DFT results

Si5C3Ge2 (R3m, No. 160)
functional: AM05
volume: 15 Å3/atom

rock-salt LaAs (Fm-3m), at 2 GPa
functional: PET-OMat-S (machine-learned potential)
volume: 29 Å3/atom
observed: LaAs (Fm-3m) at ambient pressure: volume 29.09 Å³/atom (diffraction)

chernovite (yttrium orthoarsenate)
functional: MACE-MPA-0 (machine-learned potential)
volume: 14 Å3/atom
observed: volume 12.40 Å³/atom (diffraction)

MoTaS4 (P-6m2, No. 187), at 0.5 GPa
functional: r2SCAN+D3(BJ)-ATM
volume: 19 Å3/atom

Nb2HfCN2 (P3m1, No. 156), (11-20) in-plane biaxial strain of -2%
functional: DFT-r2SCAN
volume: 11 Å3/atom

Mo2WTaSe8 (P3m1, No. 156)
functional: GFN1-xTB (tight binding)
remark: doubtful: it relaxed to a cell whose proportions differ from the given one's by over 8%
volume: 19 Å3/atom

PbVCSn (P3m1), at 12 GPa
functional: DFT-PBE
volume: 18 Å3/atom

MoVC (P3m1, No. 156), (11-20) in-plane biaxial strain of -0.5%
functional: rev-vdW-DF2
volume: 12 Å3/atom

C54 Al2Ru, uniaxial strain ε = +2% along [100]
functional: DFT-PBEsol
volume: 14 Å3/atom

CuLi2N (P3m1, No. 156)
functional: DFT-PBE
volume: 11 Å3/atom

BiCd2 (P6_3/mmc, No. 194)
functional: MACE-MPA-0 (machine-learned potential)
volume: 27 Å3/atom

Si2GeO6 (C222, No. 21), at 20 GPa
functional: DFT-PBEsol
volume: 10 Å3/atom

defect chalcopyrite ZnGa2Se4 (I-4)
functional: optB88-vdW
volume: 25 Å3/atom

Mo2W5 (Fmmm, No. 69), (001) in-plane biaxial strain of +3%
functional: EAM (force field)
volume: 16 Å3/atom

ordered Ta0.5Nb0.5Co2 (R-3m, No. 166), FM ordering
functional: DFT-PBEsol
volume: 12 Å3/atom

Ni3Pd (C2/m, No. 12), uniaxial strain ε = +2.4% along [001]
functional: DFT-PBE
volume: 12 Å3/atom